Calculated properties

Within DFT-PBEsol, Y2CoWO6 (R-3) (on the lattice of Y2CoCrO6) is found to have a maximum spin magnetic moment on a single atom of 1.667 Bohr magnetons.
Experimentally, BaSi2 (Pnma) at ambient pressure has a volume of 29.03 Å³/atom (diffraction). Within DFT-PBEsol, orthorhombic BaSi2 (Pnma) (at 6 GPa) is found to have a volume of 24.5 Å³ per atom.
Within hybrid DFT (HSE06), Nb3Ru5Ir4 (Pmmm) (on the lattice of Nb3Ru5Co4) is found to have a calculated Eg of 0.00 eV.
Within DFT (r2SCAN), NaTlAs (C2/m) is found to have a ρ of 6.352 g/cm3, a mean nearest-neighbor separation of 2.856 Å, an a-axis length of 11.20 Å, a unit-cell edge length b of 4.570 Å, a c lattice constant of 7.572 Å and a lattice angle β of the conventional cell of 125.3 deg.
KCoF3 (P4/mmm) (+1.5% uniaxial strain along [001]) was studied in SevenNet-l3i5 (machine-learned potential), where its E_strain equals 0.891 meV per atom and its uniaxial normal stress (compression negative) equals 1.344 GPa.
Within DFT (r2SCAN), GeSc2HfO6 (P-6m2) is found to have a volume of 12.6 Å³ per atom.
NaCaSb (F-43m) was studied in N12, where its volume equals 32.5 Å³ per atom.
NbCo2 (P63/mmc) (-1.5% biaxial strain in the (10-10) plane) was studied in DFT-PBEsol, where its net magnetization equals 0.25 Bohr magnetons per atom.
Within r²SCAN+D3(BJ), α-oxygen (O) (at 3 GPa) (remark: doubtful) is found to have a directionally averaged hole effective mass (harmonic mean) of 3.532 m_e.
When Cu3N (Pm-3m) is measured, the smallest direct gap is 2.15 eV (film, deposited in pure N2 at 5.0 Pa, Tauc plot). Within mBJ, anti-ReO3 Cu3N (+1.8% shear strain between [001] and [110]) is found to have a calculated minimum direct band gap of 0.972 eV.
As measured, unstrained Mn2CoAl (inverse Heusler, F-43m) has a saturation moment per atom of 0.5 μB. Within hybrid DFT (HSE06), Mn2CoAl (F-43m) (+1.5% biaxial strain in the (110) plane, other dimensions held) is found to have a net magnetization of 2.02 Bohr magnetons per atom.
Within DFT (r2SCAN), InGaAl3P5 (R3m) (+1.2% biaxial strain in the (0001) plane) is found to have an εzz (z normal to the (0001) plane) of -0.585 %.
Cs4RbCuSb2 (R-3m) (+1% uniaxial strain along [1-100]) was studied in PET-MAD-S 1.6 (machine-learned potential), where its E_strain equals -0.587 meV per atom and its uniaxial normal stress (compression negative) equals -0.191 GPa.
SrInAlSe4 (P4/nbm) was studied in DFT (r2SCAN), where its volume equals 29.0 Å³ per atom.
RuTiTaO6 (P4_2nm) (-1.5% biaxial strain in the (001) plane, other dimensions held) was studied in hybrid DFT (HSE06), where its calculated Eg equals 1.64 eV.
Within MACE-MPA-0 (machine-learned potential), YZr2Co4Zn (R-3m) (remark: doubtful: it relaxed to a cell whose proportions differ from the given one's by over 8%) is found to have a bulk modulus B of 117 GPa.
Within DFT-PBEsol, Mg2Cr2O7 (C2/m) (spins up-up-down) is found to have a mean nearest-neighbor separation of 1.769 Å.
Mg2HgSSe2 (Cmc2_1) was studied in MACE-MPA-0 (machine-learned potential), where its volume equals 27.1 Å³ per atom.
Within SG4, Mo2Ta2S5Se3 (P3m1) (at 3 GPa) is found to have a N(E) within ~0.4 eV of EF of 0.455 states/eV per atom.
Within hybrid DFT (HSE06), Pd2Sn (P63/mmc) (remark: doubtful: it includes the strain energy of another functional's geometry) is found to have a formation energy from the elements of -0.71 eV per atom.
TeSe2 (P-3m1) was studied in PET-OMat-S (machine-learned potential) (remark: doubtful: it includes the strain energy of another functional's geometry), where its energy relative to the P41212 phase equals -88.23 meV per atom.
In4Al3Sb7 (R3m) (R3m order with 29% unlike pairs) was studied in PET-OMat-S (machine-learned potential), where its G_VRH equals 20.60 GPa, its E_Hill equals 52.98 GPa, its elastic stiffness coefficient c11 equals 72.71 GPa, its elastic stiffness coefficient c12 equals 28.28 GPa, its elastic stiffness coefficient c13 equals 22.13 GPa and its elastic stiffness coefficient c33 equals 81.10 GPa.
ZrPt4S7Se3 (P3m1) (-0.8% biaxial strain in the (0001) plane) was studied in rev-vdW-DF2, where its volume equals 19.5 Å³ per atom.
Within DFT (r2SCAN), MnZn6Ga6 (C2/m) is found to have a net magnetization of 0.24 Bohr magnetons per atom.